Simulation summary

We ran MS2 on nitinol austenite and found that its lattice constant a is 2.987 Å. Experiment gives it a = 3.015 Å.

When pyrite FeS2 (Pa-3) is calculated with r²SCANh, the lattice constant a is 5.415 Å. In experiments on FeS2 (Pa-3), a = 5.41 Å (pyrite).

When paraelectric antimony sulfoiodide is calculated with vdW-DF2, the lattice constant a is 9.111 Å, the lattice constant b is 4.275 Å and the lattice constant c is 10.815 Å. In experiments on SbSI (Pnma), a = 8.533, b = 4.104, c = 10.142 Å (powder, 300 K, synchrotron XRD, on the paper's own axes).

We ran HSEsol on chalcopyrite manganese germanium diphosphide and found that its lattice constant a is 5.591 Å and its lattice constant c is 10.521 Å.

When hexagonal hafnium diboride is calculated with revPBE+D3, the lattice constant a is 3.114 Å and the lattice constant c is 3.443 Å. In experiments on it, a = 3.14, c = 3.48 Å (powder).

When AgBiP2S6 (P-1, no. 2) is calculated with r²SCAN+rVV10, the lattice constant a is 6.402 Å, the lattice constant b is 7.166 Å, the lattice constant c is 9.599 Å, the cell angle α is 92.35 degrees, the cell angle β is 91.18 degrees and the cell angle γ is 95.02 degrees. In the lab, it shows a = 6.383, b = 7.144, c = 9.537 Å (single crystal, 298 K, single-crystal X-ray diffraction, on the paper's own axes).

When AlB2-type zirconium diboride is calculated with PBE+D3, the lattice constant a is 3.145 Å and the lattice constant c is 3.509 Å. In the lab, it shows a = 3.169, c = 3.532 Å (C32).

When cotunnite-type barium bromide is calculated with r2SCAN meta-GGA, the lattice constant a is 8.328 Å, the lattice constant b is 4.992 Å and the lattice constant c is 9.979 Å. Experimentally, it has a = 8.276, b = 4.956, c = 9.919 Å (quoted from Brackett et al., on the paper's own axes).

When LiEuPSe4 (Ama2, no. 40) is calculated with HSEsol, the lattice constant a is 9.712 Å, the lattice constant b is 9.835 Å and the lattice constant c is 7.387 Å. In experiments on LiEuPSe4 (Ama2), a = 10.559, b = 10.415, c = 6.492 Å (crystal structure refinement, on the paper's own axes).

We ran LAK on intermetallic GdPt (Pnma, no. 62) and found that its lattice constant a is 7.302 Å, its lattice constant b is 4.569 Å and its lattice constant c is 5.711 Å. Experimentally, it has a = 7.164, b = 4.458, c = 5.574 Å (diffraction, on the paper's own axes).

We ran revTPSS on NaB15 (sodium boride) (Imma, no. 74) and found that its lattice constant a is 5.822 Å, its lattice constant b is 10.256 Å and its lattice constant c is 8.380 Å. Experiment gives NaB15 (Imma) a = 5.847, b = 10.298, c = 8.415 Å (diffraction, on the paper's own axes).

We ran r²SCAN+D4 on LiOH (P4/nmm) and found that its lattice constant a is 3.501 Å and its lattice constant c is 4.206 Å. Experiment gives LiOH (P4/nmm) a = 3.55, c = 4.33 Å (PH4I type (B10)).

We ran BLYP on Cs3Bi2Br9 (cesium bismuth bromide) (P-3m1, no. 164) and found that its lattice constant a is 8.476 Å and its lattice constant c is 10.431 Å. In experiments on Cs3Bi2Br9 (P-3m1), a = 7.956, c = 9.841 Å (powder XRD).

When L12 Mn3Ir (Pm-3m) is calculated with PBE+D3, the lattice constant a is 3.648 Å. Measurements on Mn3Ir (Pm-3m) find a = 3.778 Å (L12 ordered cubic).

When rock-salt indium monotelluride is calculated with DFT-LDA, the lattice constant a is 6.098 Å. In the lab, it shows a = 6.16 Å (diffraction).

We ran PBE+D3 on intermetallic ScAu (Pm-3m, no. 221) and found that its lattice constant a is 3.358 Å. Measurements on it find a = 3.37 Å (diffraction).

When δ-cesium lead iodide (Pnma, no. 62) is calculated with rev-vdW-DF2, the lattice constant a is 10.449 Å, the lattice constant b is 4.805 Å and the lattice constant c is 17.766 Å. When it is measured, a = 10.45, b = 4.796, c = 17.76 Å (single crystal, 295 K, single-crystal X-ray diffraction, on the paper's own axes).

When orthorhombic silicon diselenide is calculated with MS2, the lattice constant a is 6.567 Å, the lattice constant b is 9.877 Å and the lattice constant c is 5.936 Å. In the lab, SiSe2 (Ibam) shows a = 6.003 Å (quoted from Pearson's Handbook, on the paper's own axes).

We ran DFT-LDA on intermetallic GdRh2 (Fd-3m, no. 227) and found that its lattice constant a is 7.394 Å. When it is measured, a = 7.514 Å (C15 Cu2Mg type).

We ran revPBE+D3 on fluorite-type strontium chloride and found that its lattice constant a is 6.981 Å. Experiment gives it a = 7 Å (cubic).

We ran revPBE+D3 on Y-211 (Y211) and found that its lattice constant a is 12.154 Å, its lattice constant b is 5.662 Å and its lattice constant c is 7.151 Å. In experiments on it, a = 12.188, b = 5.662, c = 7.132 Å (diffraction, on the paper's own axes).

We ran BEEF-vdW on antifluorite potassium selenide and found that its lattice constant a is 7.819 Å. Measurements on it find a = 7.68 Å (fluorite, X-ray diffraction).

We ran r²SCAN+D3 on α-cobalt (P63/mmc, no. 194) and found that its lattice constant a is 2.461 Å and its lattice constant c is 3.998 Å. As measured, it has a = 2.51, c = 4.1 Å (α, hcp).

We ran revTPSS on zircon-type holmium phosphate and found that its lattice constant a is 6.894 Å and its lattice constant c is 5.999 Å. Experiment gives it a = 6.877, c = 6.018 Å (xenotime, single crystal, single-crystal X-ray diffraction).

We ran DFT (PBEsol) on tetragonal diiron boride and found that its lattice constant a is 4.984 Å and its lattice constant c is 4.156 Å. Experimentally, Fe2B (I4/mcm) has a = 5.11, c = 4.249 Å (CuAl2 type).

When chromium aluminum carbide MAX phase is calculated with r2SCAN meta-GGA, the lattice constant a is 2.853 Å and the lattice constant c is 12.796 Å. In experiments on it, a = 2.86, c = 12.82 Å (H phase).

We ran rVV10 on α-titanium silicon carbide and found that its lattice constant a is 3.090 Å and its lattice constant c is 17.755 Å. In the lab, Ti3SiC2 (P63/mmc) shows a = 3.068, c = 17.67 Å (Ti3SiC2 type).

We ran DFT (PBE) on YMnO3 (yttrium manganite) (P63cm, no. 185) and found that its lattice constant a is 6.146 Å and its lattice constant c is 11.507 Å. When YMnO3 (P63cm) is measured, a = 6.147, c = 11.437 Å (hexagonal ferroelectric, single crystal, 300 K, single-crystal X-ray diffraction).

We ran optB86b-vdW on zircon-type lutetium orthovanadate (I41/amd, no. 141) and found that its lattice constant a is 7.038 Å and its lattice constant c is 6.225 Å. As measured, LuVO4 (I41/amd) has a = 7.024, c = 6.232 Å (zircon type).

When Heusler Ni2HfAl is calculated with r²SCAN+rVV10, the lattice constant a is 6.025 Å. Measurements on Ni2HfAl (Fm-3m) find a = 6.081 Å (Cu2MnAl type).

We ran B3LYP on sillenite Bi12GeO20 and found that its lattice constant a is 10.396 Å. In experiments on it, a = 10.146 Å (body-centred cubic).

We ran rev-vdW-DF2 on 2H-tin disulfide (P-3m1, no. 164) and found that its lattice constant a is 3.688 Å and its lattice constant c is 5.882 Å. Experiment gives it a = 3.638, c = 5.88 Å (CdI2 (brucite) type, one-layer hexagonal, single crystal, 300 K, single-crystal X-ray diffraction).